Within DFT (PBE), IrPtSi2(010) [P21/m] (7.2 Å film) is found to have a γ_surf of 1.85 J/m².
The (111) surface of vacancy-ordered double perovskite rubidium hexachloropalladate(IV) (22.8 Å film) was studied in HSEsol, where its computed band gap Eg equals 2.40 eV.
Within r2SCAN meta-GGA, a two-dimensional crystal of In2AsBi [P4mm] (2 layers) is found to have a D(E) averaged from about 0.2 eV below to about 0.2 eV above EF of 0.144 states/eV per atom.
Measurements on RuO2 (P42/mnm) find a volume of 10.45 Å³/atom (diffraction). rutile-type ruthenia was studied in DFT (PBEsol), where its V/N equals 10.3 Å³ per atom.
Within PBE+D3(BJ), a sheet of TaSnTe4 [P2/m] (2 layers) is found to have a mean nearest-neighbor separation of 2.812 Å, a thickness between the outermost atoms of 9.901 Å and a mean interlayer distance of 6.381 Å.
Within DFT (PBEsol), a two-dimensional crystal of HgGeBr6 is found to have a mean nearest-neighbor separation of 2.533 Å, a thickness between the outermost atoms of 2.966 Å, an a-axis length of 6.738 Å and a mean nearest-neighbour (NN) separation for bromine of 2.495 Å.
LaMnAs(100) [P4/nmm] (4.0 Å film) was studied in DFT (PBE) (remark: doubtful: it includes the strain energy of another functional's geometry), where its γ_surf equals 1.05 J/m².
A neutral H interstitial defect (H(i)) in TiSnS4 [P-3m1] (under -1.2% of biaxial strain in the (0001) plane, 24-atom cell) was studied in PBE+D3(BJ), where its maximum host-atom displacement equals 0.118 Å.